Calculations on a sheet of Sc2Se2Te (-0.75% biaxial strain in its plane) with DFT-PBE yield a hole mass (harmonic mean over directions) of 0.267 m_e, an energy relative to the unstrained cell of 1.019 meV/atom and a mean in-plane stress, positive in tension of -0.748 N/m. Calculations on Bi4MnHfCa2 (P-4m2, #115) with SevenNet-0 (machine-learned potential) (remark: without LO-TO splitting) yield a top optical phonon of 115 cm-1. With DFT-PBEsol, we obtain for ordered Ge0.5Si0.5O2 (C2, #5) (keeping the SnSiO4 lattice) a mean electron mass of 0.64 m_e. With DFT-PBE, we obtain for AuNiW (P63/mmc, #194) a net moment of 0.0 μB/atom. With PBE+D3(BJ), we obtain for NbWS2Se2 (P-6m2, #187) a volume of 19 Å³/atom. With AM05, we obtain for AgAsO2 (P4mm, #99) (pressure: 1.5 GPa) (remark: doubtful) a density of states within about 0.2 eV of the Fermi level of 0.110 states/eV per atom. Calculations on Mg5Cd3Se8 (P222) with WC yield a lowest optical phonon at the zone centre (negative if imaginary) of 43.61 cm⁻¹. Calculations on zircon thorium germanate (-2% uniaxial deformation along [100]) with DFT-PBEsol yield a static permittivity of 14. Calculations on AlScGaN3 (Imm2, #44) with DFT (LDA) yield a hole mass (harmonic mean over directions) of 0.514 m_e. Calculations on Ga4B2N3P3 (P3m1, #156) (pressure: 1.5 GPa) with rev-vdW-DF2 yield a density of states within about 0.4 eV of the Fermi level of 0.152 states/eV per atom. Calculations on AlAuSb4O12 (P2/m, #10) (biaxially strained by +0.8% in the (010) plane) with DFT-PBE yield a lattice constant a of 4.609 Å, a lattice constant b of 9.275 Å, a lattice constant c of 5.289 Å, a density of 6.633 g/cm³, a mean distance to the nearest neighbour of 2.032 Å and a shortest distance from O to its first shell of neighbours of 1.973 Å. In experiments on unstrained WSi2 (I4/mmm), the volume is 13.48 Å³/atom (diffraction). With PET-OMat-S (machine-learned potential), we obtain for tetragonal tungsten disilicide (I4/mmm, #139) (biaxially strained by -0.5% in the (001) plane) a volume of 14 Å³/atom.